DFT results

Ni3Mn2Ge (P6_3/mmc, #194)
functional: PET-OMat-S (machine-learned potential)
VRH shear modulus G: 61.98 GPa
Young's modulus (Voigt–Reuss–Hill average): 161.1 GPa
elastic tensor component C11: 227.2 GPa
elastic tensor component C12: 70.06 GPa
elastic tensor component C13: 83.47 GPa
elastic tensor component C33: 286.5 GPa

BaSBr (Immm, #71)
functional: GGA-PBEsol
VRH shear modulus G: 7.31 GPa
Young's modulus (Voigt–Reuss–Hill average): 19.98 GPa
Voigt-Reuss-Hill Poisson ratio ν_VRH: 0.366
longitudinal acoustic velocity (polycrystalline average): 2.932 km/s
speed of sound (shear waves, polycrystal): 1.347 km/s

Pb2LiKS3 (Cm, #8)
functional: PET-MAD-S 1.6 (machine-learned potential)
VRH shear modulus G: 5.52 GPa
Young's modulus (Voigt–Reuss–Hill average): 13.69 GPa
Voigt-Reuss-Hill Poisson ratio ν_VRH: 0.239
longitudinal acoustic velocity (polycrystalline average): 1.957 km/s
speed of sound (shear waves, polycrystal): 1.145 km/s
θ_D^el: 119.9 K

anatase-type SnO2 (I4_1/amd, #141)
functional: SevenNet-0 (machine-learned potential)
VRH shear modulus G: 39.80 GPa
Young's modulus (Voigt–Reuss–Hill average): 108.7 GPa
E − E(Pbca): 14.55 meV/atom
Voigt-Reuss-Hill Poisson ratio ν_VRH: 0.366
longitudinal acoustic velocity (polycrystalline average): 5.669 km/s
speed of sound (shear waves, polycrystal): 2.607 km/s
expt.: SnO2 (P42/mnm): shear modulus 101 GPa (single crystal, Voigt-Reuss-Hill average of ultrasonic elastic constants), Young's modulus 233 GPa, Poisson's ratio 0.29 (298 K); SnO2 (rutile, P42/mnm): longitudinal speed of sound 7.02 km/s, transverse speed of sound 3.75 km/s (polycrystal)

NiCoIn2Sb2 (R3m, #160)
functional: MACE-MPA-0 (machine-learned potential)
VRH shear modulus G: 35.21 GPa
Young's modulus (Voigt–Reuss–Hill average): 91.38 GPa
elastic tensor component C11: 120.8 GPa
elastic tensor component C12: 51.15 GPa
elastic tensor component C13: 55.10 GPa
elastic tensor component C33: 113.5 GPa

ordered Cd0.2Hg0.4Zn0.4S (R3m, #160)
functional: Stillinger-Weber (force field)
VRH shear modulus G: 31.43 GPa
Young's modulus (Voigt–Reuss–Hill average): 83.46 GPa
elastic tensor component C11: 128.1 GPa
elastic tensor component C12: 59.32 GPa
elastic tensor component C13: 55.89 GPa
elastic tensor component C33: 129.0 GPa

Sn2CdPbTe4 (Imma, #74)
functional: PET-OMat-S (machine-learned potential)
VRH shear modulus G: 17.58 GPa
Young's modulus (Voigt–Reuss–Hill average): 46.01 GPa
Voigt-Reuss-Hill Poisson ratio ν_VRH: 0.308
longitudinal acoustic velocity (polycrystalline average): 3.053 km/s
speed of sound (shear waves, polycrystal): 1.607 km/s
θ_D^el: 167.6 K

Co5AlCu (I4mm)
functional: SevenNet-0 (machine-learned potential)
VRH shear modulus G: 53.36 GPa
Young's modulus (Voigt–Reuss–Hill average): 144.6 GPa
elastic tensor component C11: 264.7 GPa
elastic tensor component C12: 75.15 GPa
elastic tensor component C13: 154.7 GPa
elastic tensor component C33: 201.2 GPa

AgZrHf (I4mm, #107)
functional: PET-MAD-S 1.6 (machine-learned potential)
VRH shear modulus G: 46.55 GPa
Young's modulus (Voigt–Reuss–Hill average): 120.9 GPa
E − E(P4/nmm): -5.16 meV/atom
Voigt-Reuss-Hill Poisson ratio ν_VRH: 0.299
longitudinal acoustic velocity (polycrystalline average): 4.028 km/s
speed of sound (shear waves, polycrystal): 2.158 km/s

GaMnVC (P-6m2, #187)
functional: PET-OMat-S (machine-learned potential)
VRH shear modulus G: 104.7 GPa
Young's modulus (Voigt–Reuss–Hill average): 256.3 GPa
elastic tensor component C11: 289.3 GPa
elastic tensor component C12: 76.36 GPa
elastic tensor component C13: 99.90 GPa
elastic tensor component C33: 260.7 GPa

PtCs2F5 (P4/mmm, #123)
functional: PET-MAD-S 1.6 (machine-learned potential)
VRH shear modulus G: 12.30 GPa
Young's modulus (Voigt–Reuss–Hill average): 31.35 GPa
elastic tensor component C11: 32.54 GPa
elastic tensor component C12: 5.77 GPa
elastic tensor component C13: 14.62 GPa
elastic tensor component C33: 111.3 GPa

In5Al2As3Sb4 (R3m)
functional: PET-OMAD-S (machine-learned potential)
VRH shear modulus G: 21.97 GPa
Young's modulus (Voigt–Reuss–Hill average): 57.09 GPa
elastic tensor component C11: 81.98 GPa
elastic tensor component C12: 31.50 GPa
elastic tensor component C13: 28.28 GPa
elastic tensor component C33: 86.82 GPa